When the neutral point defect v$_{\mathrm{Ba}}$ in Ba$_{2}$ZnReO$_{6}$ (barium zinc rhenium oxide) in Fm$\bar{3}$m (supercell size: 40 atoms) is calculated with r2SCAN, the mean radial shift ⟨Δr⟩ of the defect's first neighbours (negative if inward) is 0.052 Å and the largest displacement magnitude among host-lattice atoms is 0.079 Å. We ran HSE06 on the (11$\bar{2}$0) face of MgHgI$_{2}$ (magnesium mercury iodide) in R$\bar{3}$m (10.2 Å thick layer) and found that its ionization potential (IP) is 6.1 eV. When Cs2CdGeS4 in I-4 is calculated with HSE06, the directionally averaged hole effective mass (harmonic mean) is 1.624 mₑ. We ran r2SCAN+rVV10 on La$_{2}$PtPd$_{2}$ intermetallic in Immm and found that its mean atomic volume is 23 Å³/atom. We ran r2SCAN on the neutral point defect v$_{\mathrm{Fe}}$ (next to 2 Co and 6 Fe) in Fe$_{8}$Co intermetallic in I4/mmm (supercell size: 27 atoms) and found that its mean radial shift ⟨Δr⟩ of the defect's first neighbours (negative if inward) is -0.090 Å and its largest displacement magnitude among host-lattice atoms is 0.115 Å. We ran PBEsol on the point defect N$_{\mathrm{C}}$ in YScCS in R3m (1 out of 13) and found that its energy of substitution is -3.0 eV. When YMoN3 in Ama2 is calculated with PBEsol, the computed electronic band gap is 1.0 eV. We ran r2SCAN on a neutral Sr vacancy (next to 3 La, 12 Pt and 1 Sr) in Sr3LaPt8 in Cm (36-atom cell, from the pure elements) and found that its formation enthalpy is 1.4 eV. When the (1 0 0) face of CaCoSi (calcium cobalt silicide) in P4/nmm (13.5 Å thick layer) is calculated with r2SCAN, the mean nearest-neighbor separation is 2.442 Å, the distance between the top and bottom atomic planes of the slab is 12.23 Å and the closest atom–atom distance is 2.177 Å. When the point defect Cl$_{\mathrm{O}}$ in cubic antiperovskite Ba$_{3}$SnO (1 out of 8) is calculated with GAM (remark: doubtful), the net μ$_{spin}$ per cell is 0.038 μ_B and the maximum site-projected spin moment is 0.001 μ_B. When YRh$_{6}$Si$_{4}$ (yttrium rhodium silicide) in P$\bar{6}$m2 is calculated with HSE06, the density of states within about 0.4 eV of the Fermi energy is 0.272 states/eV per atom. We ran SG4 on the (100) surface of PdNiSn in P21/m (7.7 Å film) and found that its density of states within about 0.2 eV of the Fermi energy is 0.646 states/eV per atom. We ran r2SCAN on NbCrPt14 in P-1 (remark: doubtful) and found that its E$_{f}$ is -0.3 eV atom⁻¹. When the point defect Li$_{\mathrm{Au}}$ in SrMgAu$_{2}$Ge$_{2}$ (strontium magnesium gold germanide) in C2/m (1 out of 8) is calculated with PBEsol (remark: doubtful), the density of states within about 0.4 eV of the Fermi energy is 0.392 states/eV per atom. When Ga4PSb3 in P-43m is calculated with PET-OMat-S (machine-learned potential), the bulk modulus K is 50 GPa. We ran PBEsol on the (11$\bar{2}$0) face of BaAgF$_{6}$ (barium silver fluoride) in R$\bar{3}$m (11.3 Å thick layer) and found that its computed electronic band gap is 0.0 eV. We ran HSE06 on LiSn2BiSe4 in P2/m and found that its computed E$_{LUMO}$ − E$_{HOMO}$ is 0.000 eV. We ran r2SCAN on the (0 1 0) face of YIrSi (yttrium iridium silicide) in Pnma (4.2 Å thick layer) and found that its density of states within about 0.2 eV of the Fermi energy is 0.716 states/eV per atom. When the (10$\bar{1}$0) face of Pd$_{2}$Sn intermetallic in P$\bar{6}$2m (6.4 Å thick layer) is calculated with MACE-MPA-0 (machine-learned potential), the E$_{surf}$ is 1.2 J/m2. When a neutral Te vacancy in a sheet of PtTeCl2 (32-atom cell) is calculated with r2SCAN (remark: doubtful), the EA is 5.1 eV. When Ca$_{5}$YAg$_{3}$ intermetallic in Amm2 is calculated with r2SCAN, the mean bond length at the Y site for 4-fold coordination is 3.274 Å. When the point defect Mo$_{\mathrm{Sr}}$ (12-fold site) in Ruddlesden–Popper Sr$_{3}$Ti$_{2}$O$_{7}$ (8.33% Mo-doped) is calculated with DD-r2SCANH, the computed largest energy gap near the Fermi level is 2.037 eV, the computed E$_{LUMO}$ − E$_{HOMO}$ is 1.772 eV, the net μ$_{spin}$ per cell is 4 μ_B and the maximum site-projected spin moment is 2.825 μ_B. Experimentally, undoped Sr3Ti2O7 (I4/mmm) has a band gap of 3.44 eV (powder, 295 K, diffuse reflectance). We ran rVV10 on Mo$_{2}$SSe$_{2}$Te in C2/m and found that its mean atomic volume is 22 Å³/atom. When a 2H-YCuO$_{2}$(11$\bar{2}$0) slab in P6$_{3}$/mmc (7.0 Å thick layer) is calculated with HSE06, the computed electronic band gap is 3.4 eV. In the lab, bulk YCuO2 (phase not stated) shows an optical gap of 3.5 eV.